Calculated properties

Crystal, Space group, System, Method, Volume [Å³ per atom], measured
luzonite-type AlGa3As4, -, -, GFN1-xTB (tight binding), 23, -
AlInPAs, "P3m1, No. 156", under biaxial strain of +1.5% in the (0001) plane, GFN1-xTB (tight binding), 24, -
w-boron nitride, "P63mc, No. 186", -, PBE, 6, BN (F-43m): volume 5.91 Å³/atom (diffraction)
CdMgTe2, "R3m, No. 160", -, PET-OMAD-S (machine-learned potential), 34, -
WC-type tantalum carbide, "P-6m2, No. 187", -, PBEsol, 11, TaC (Fm-3m): volume 11.04 Å³/atom (diffraction)
hcp cadmium, "P63/mmc, No. 194", -, r2SCAN, 22, volume 21.59 Å³/atom (diffraction)
Mg2SrSb2, "P-3m1, No. 164", -, BLYP, 32, volume 29.96 Å³/atom (diffraction)
CsCl-type HgLi, -, -, PBEsol, 17, volume 17.76 Å³/atom (diffraction)
WTa2N3, "P-62m, No. 189", -, PBEsol, 11, -
TaTiCN, "P4/mmm, No. 123", -, PBEsol, 10, -
cubic titanium carbide, -, under biaxial strain of +1.6% in the (110) plane, r2SCAN, 10, unstrained TiC (Fm-3m): volume 10.13 Å³/atom (diffraction)
Mg2TeSe, "Cm, No. 8", -, PBEsol, 30, -
InBNP, P3m1, -, PBEsol, 14, -
GaInN2, "P3m1, No. 156", -, r2SCAN, 14, -
Mg3ZnO4, I4/mmm, +3.6% biaxial strain in the (001) plane, PBE, 10, -
Al2GaN3, "I4/mmm, No. 139", under uniaxial strain of +2% in the [100] direction, PBEsol, 9, -
Ni2AgGe, Fm-3m, -, PET-OMat-S (machine-learned potential), 13, -
GaBAs2, P-4m2, -1.2% uniaxial strain along [110], PET-MAD-S 1.6 (machine-learned potential), 18, -
cubic gallium phosphide, -, under biaxial strain of +1% in the (001) plane, GFN1-xTB (tight binding), 23, unstrained GaP (F-43m): volume 20.24 Å³/atom (diffraction)
chalcopyrite silver gallium telluride, -, -, PET-OMAD-S (machine-learned potential), 30, volume 29.51 Å³/atom (diffraction)
K2Te, Fm-3m, +1% uniaxial strain along [001], WC, 45, unstrained K2Te (Fm-3m): volume 46.50 Å³/atom (diffraction)
RhPtAl2, P4/mmm, -, r2SCAN, 14, -
AuScGe, "P63mc, No. 186", -, r2SCAN, 19, volume 18.34 Å³/atom (diffraction)
Mg2CdN2, "P-3m1, No. 164", -, r2SCAN, 13, -